DFT results

Task: estimate the DFT (PBEsol) result for Rb2WBr6 [Fm-3m].
Answer: calculated bandgap 0.00 eV

Task: estimate the DFT (r2SCAN) result for trigonal Sn2Ti3Hf [P3m1, trigonal].
Answer: mass per unit volume 8.144 g/cc, mean nearest-neighbour distance 2.783 Å, lattice constant a 4.809 Å and lattice constant c 11.39 Å

When V2C (Pbcn) is measured, the volume is 10.99 Å³/atom (diffraction).
Q: What does HSEsol give for V2C [P-3m1]?
A: The volume per atom is 10.3 Å^3/atom.

Task: estimate the DFT (r2SCAN) result for rhombohedral ZrHf3O8 [R-3m, rhombohedral] (at 15 GPa).
Answer: volume change -4.833 %

Task: estimate the PET-OMat-S (machine-learned potential) result for monoclinic MoPtO4 [P2/c, monoclinic].
Answer: bulk modulus K 200 GPa

Measurements on unstrained AgCd2GaS4 (Pmn21) find a band gap of 2.28 eV (single crystal, 297 K, optical absorption edge).
Q: What does HSE12s give for AgCd2GaS4 [Pmn21] (-2.4% uniaxial strain along [001])?
A: The calculated minimum direct energy gap is 2.440 eV.

Task: estimate the AM05 result for tetragonal Zn2Nb3 [I4/mmm, tetragonal] (in the Nb3Au2 lattice).
Answer: DOS near E_F (about ±0.2 eV) 0.841 states/eV per atom

Q: What does DFT (PBEsol) give for Hg4SeS [R-3m] (on the lattice of In4SeS)?
A: The mean nearest-neighbour distance is 2.845 Å and the average Hg-site bond length (first coordination sphere) is 2.993 Å.

Q: What does MACE-MPA-0 (machine-learned potential) give for monoclinic Pd4CrTi [C2/m, monoclinic] (remark: not the ground state)?
A: The Hill shear modulus is 53.96 GPa, the VRH Young's modulus is 144.1 GPa, the isotropic Poisson ratio (VRH) is 0.335, the polycrystalline longitudinal elastic wave velocity v_l is 4.771 km/s, the transverse sound velocity v_t of the polycrystalline aggregate is 2.376 km/s and the Debye characteristic temperature from elastic data is 320.3 K.

Q: What does DFT (r2SCAN) give for monoclinic GaIn5NAs5 [Cm, monoclinic]?
A: The mass per unit volume is 5.708 g/cc, the mean nearest-neighbour distance is 2.423 Å, the lattice constant a is 21.38 Å, the unit-cell parameter b is 4.139 Å, the lattice constant c is 7.208 Å and the lattice parameter β (conventional cell) is 109.6 °.

Task: estimate the hybrid DFT (HSE06) result for trigonal ZrHfSbAs [P3m1, trigonal] (remark: doubtful: it includes the strain energy of another functional's geometry).
Answer: E_form -1.06 eV atom⁻¹

Q: What does GFN1-xTB (tight binding) give for trigonal AlGa3SbAs3 [P3m1, trigonal] (remark: without LO-TO splitting)?
A: The top zone-centre optical mode is 316 1/cm.

Q: What does hybrid DFT (HSE06) give for orthorhombic PdZrSi [Pnma, orthorhombic] (under biaxial strain of +1.5% in the (001) plane)?
A: The volume per atom is 16.6 Å^3/atom.

Task: estimate the hybrid DFT (HSE06) result for CaAl2Bi2 [P63/mmc] (on the lattice of CaIn2Bi2).
Answer: calculated bandgap 0.00 eV

Q: What does r²SCAN+D3(BJ) give for monoclinic C2H5Cl [P21/c, monoclinic] (at 1 GPa)?
A: The maximum first-shell H–neighbour separation r_max is 1.090 Å and the volume change is -8.574 %.

Task: estimate the EAM (force field) result for tetragonal Cu4Ti [I4/m, tetragonal].
Answer: volume per atom 12.9 Å^3/atom

Task: estimate the r²SCAN+rVV10 result for rhombohedral In2AgNi2Co3 [R3m, rhombohedral] (in the Pd3Ni2AgIn2 lattice).
Answer: magnetic moment 0.82 Bohr magnetons per atom

Task: estimate the PBEsol+SOC result for rhombohedral GaFe3Mg2 [R-3m, rhombohedral].
Answer: magnetic moment 0.99 Bohr magnetons per atom

Task: estimate the DFT (r2SCAN) result for tetragonal Pb4SeSTe2 [I-4, tetragonal].
Answer: effective mass of electrons 0.46 m₀

Task: estimate the MS0 result for Fe3Pd5 [P4/mmm] (-2.4% uniaxial strain along [100]).
Answer: DOS near E_F (about ±0.2 eV) 0.579 states/eV per atom, DOS spin polarization near E_F -44.63 % and maximum local spin moment 3.200 μB

Task: estimate the DFT (PBEsol) result for Mg2V2O7 [C2/m].
Answer: calculated bandgap 2.44 eV

Task: estimate the MACE-MPA-0 (machine-learned potential) result for orthorhombic CuNiLa2Si4 [Amm2, orthorhombic] (under biaxial strain of +2.4% in the (001) plane).
Answer: volume per atom 19.0 Å^3/atom

Q: What does MACE-MPA-0 (machine-learned potential) give for KCuMnCl6 [P312]?
A: The volume per atom is 27.3 Å^3/atom.

Q: What does hybrid DFT (HSE06) give for orthorhombic PtWGe [Pnma, orthorhombic] (remark: doubtful: the cell's symmetry or starting geometry may have kept it from a lower structure)?
A: The E_form is 0.01 eV atom⁻¹.